Calculated properties

LiZrCu3Au (R3m)
functional: r2SCAN meta-GGA
volume: 15.0 Å³/atom

SrZn2Sb2O8 (P-3)
functional: MS2
volume: 17.2 Å³/atom

ScSeCl (Pmmn, no. 59)
functional: rev-vdW-DF2
volume: 24.6 Å³/atom

chalcopyrite ZnSnAs2 (I-42d, no. 122)
functional: r2SCAN meta-GGA
volume: 25.3 Å³/atom
measured: volume = 25.04 Å³/atom (diffraction)

MgHgZnTe3 (magnesium mercury zinc telluride) (Imm2, no. 44)
functional: AM05
volume: 32.8 Å³/atom

Sn2SiGeS4Se4 (P-1, no. 2)
functional: HSE06+D3
volume: 23.3 Å³/atom

NiPdAl2 (P21)
functional: MACE-MPA-0 (machine-learned potential)
volume: 13.6 Å³/atom

Sc5PdGa4 (P4/mmm)
functional: r²SCAN+SOC
volume: 18.5 Å³/atom

KNa2Au3AsP (R3m, no. 160)
functional: r2SCAN meta-GGA
volume: 23.8 Å³/atom

Sr3Pt4Ge2 (strontium platinum germanide) (C2/m, no. 12)
functional: r2SCAN meta-GGA
volume: 23.3 Å³/atom

CaMgAu2 (P4/mmm)
functional: r2SCAN meta-GGA
volume: 20.4 Å³/atom

Sc5Sb4Te (I4/mmm)
functional: DFT (PBEsol)
volume: 24.5 Å³/atom